Simulation summary

cubic Fe3Ge [Pm-3m] by BEEF-vdW → density of states within about 0.4 eV of the Fermi energy 0.851 states/eV per atom, highest spin moment of any atom 2.253 μ_B; vs measured: ordered moment = 2.2 μB (for Fe, by magnetisation measurements)
tetragonal ScPt9Sn2 [P4/mmm], Ge_Sn center, 1 in 4 by HISS → density of states within about 0.4 eV of the Fermi energy 0.345 states/eV per atom
Ta4NbCN4 [P3m1], Mo substituting for Nb, 1 in 4 by MS-B86bl → density of states within about 0.4 eV of the Fermi energy 0.281 states/eV per atom
monoclinic Tl2Cu2HfS4 [C2/m] by LDA (remark: doubtful: it includes the strain energy of another functional's geometry) → formation energy -0.84 eV atom⁻¹
tetragonal ordered ZnGe0.5Si0.5N2 [I-42m], neutral V_Si center, 40-atom cell by HSE06 → calculated largest energy gap near the Fermi level 1.217 eV, calculated HOMO-LUMO gap 1.217 eV, net spin magnetization integrated over the cell 4 μ_B, highest spin moment of any atom 0.659 μ_B
monoclinic Ra2BiSb3O12 [C2] by PBEsol → volume 16.7 A^3/atom
monoclinic ordered W0.5Mo0.5STe [P2/m], two-dimensional crystal, 1 layer by r2SCAN+D3(BJ) (remark: doubtful) → ionization energy 4.47 eV
rhombohedral Sc8CN3S3 [R-3m] by MS1 → density of states within about 0.4 eV of the Fermi energy 0.332 states/eV per atom